Computed values

With r2SCAN, we obtain for La2AuO4 (Cmce) a field gradient Vzz (Au) of 31.8 ×10²¹ V/m² and a field gradient's asymmetry (Au) of 0.01.
Calculations on Y3Rh2PtIn3 (P-62m) with r2SCAN yield a field gradient Vzz (Pt) of 9.28 ×10²¹ V/m² and a field gradient's asymmetry (Pt) of 0.00.
With r2SCAN, we obtain for Sr2MnHfS5 (Cmc21) a rms displacement along one axis at 298 K (Sr) of 0.113 Å, a rms displacement along one axis at 298 K (Mn) of 0.115 Å, a rms displacement along one axis at 298 K (Hf) of 0.093 Å and a rms displacement along one axis at 298 K (S) of 0.097 Å.
With r²SCAN with HSE06 band edges, we obtain for interstitial Al in AlN (Fm-3m) (remark: further charges may be stable) a transition level above valence band (-1/-2) of 5.94 eV and a transition level below conduction band (-1/-2) of 0.11 eV.
With r2SCAN, we obtain for Ti2VAl3 (Cmmm) a Neel temperature of 732 K, a magnon bandwidth of 488 meV and a fastest magnon speed of 250 km/s.
Calculations on MoMnAl (I4mm) with r2SCAN (remark: elastically unstable) yield an elastic constant (C11) of 145 GPa, an elastic constant (C12) of 175 GPa, an elastic constant (C13) of 101 GPa, an elastic constant (C33) of 237 GPa, an elastic constant (C44) of 97.9 GPa and an elastic constant (C66) of 109 GPa.
Calculations on AcOsAl4Si2 (P4/mmm) with r2SCAN yield a field gradient Vzz (Si) of 1.64 ×10²¹ V/m².
With r2SCAN, we obtain for CoPt3 (R-3m) a field gradient Vzz (Co) of 1.45 ×10²¹ V/m², a quadrupole coupling size (Co) of 14.7 MHz and a highest NQR line (Co) of 3.16 MHz.
With r2SCAN, we obtain for ZrTiAuIn (P4mm) a field gradient Vzz (Au) of -22.6 ×10²¹ V/m², a field gradient's asymmetry (Au) of 0.00, a quadrupole coupling size (Au) of 299 MHz and a highest NQR line (Au) of 150 MHz.
With r2SCAN, we obtain for MgV2O4 (Cm) a mean field temperature of 297 K, a Curie Weiss temperature of -67 K, a magnon bandwidth of 97 meV, a fastest magnon speed of 6.3 km/s and a slowest magnon speed of 0.79 km/s. In experiments on MgV2O4 (spinel, Fd-3m), the Curie-Weiss temperature is -750 K (approximate value).
Calculations on interstitial O in Zn3(AsO4)2 (P21/c) with r²SCAN with HSE06 band edges yield a unpaired electrons (charge +2) of 2, a unpaired electrons (charge +1) of 1, a unpaired electrons (charge 0) of 0.00 and a unpaired electrons (charge -2) of 0.00.
With LDA, we obtain for RbFeMo2O8 (P-3m1) a lattice constant a of 5.492 Å and a lattice constant c of 7.082 Å. When RbFeMo2O8 (P-3m1) is measured, a = 5.69, c = 7.48 Å.
Calculations on Li4US4 (C2/m) with r²SCAN shifted to the HSE06 gap yield an efficiency of an ideal solar cell 0.5 μm thick by direct absorption of 2.9 %.
Calculations on the point defect Mn_Zn in ordered Cd0.75Zn0.25S (P-43m) (Δμ at the growth limit of lowest defect ΔHf) with r²SCAN with HSE06 band edges yield a formation energy with Fermi level at valence band top (charge +3) of 0.63 eV, a formation energy with Fermi level at valence band top (charge +2) of 0.01 eV, a formation energy with Fermi level at valence band top (charge +1) of -0.20 eV and a formation energy with Fermi level at valence band top (charge 0) of 0.00 eV.
With r2SCAN, we obtain for Zn2SiO4 (I-42d) a rms displacement at 298 K (Zn, c) of 0.087 Å, a rms displacement at 298 K (Zn, perpendicular to c) of 0.082 Å, a rms displacement at 298 K (Si, c) of 0.070 Å, a rms displacement at 298 K (Si, perpendicular to c) of 0.067 Å, a rms displacement at 298 K (O, c) of 0.088 Å and a rms displacement at 298 K (O, perpendicular to c) of 0.083 Å.
With r2SCAN, we obtain for Ba6IrF (R-3) a spin polarisation of current of -12 %.